DFT results

DFT-PBEsol run on Co5CuAl6 [Cmmm, No. 65] finished: volume = 11.5 Å³/atom
DFT-PBEsol run on AgF2H [R-3m, No. 166], biaxially strained by +1% in the (0001) plane finished: volume = 13.9 Å³/atom
DFT (LDA) run on Ge-III, biaxially strained by -1.5% in the (100) plane finished: volume = 19.7 Å³/atom; vs lab value: unstrained Ge (P43212): volume 20.45 Å³/atom (diffraction)
DFT-HSE06 run on PuOs2Si2 [I4/mmm, No. 139] finished: volume = 16.9 Å³/atom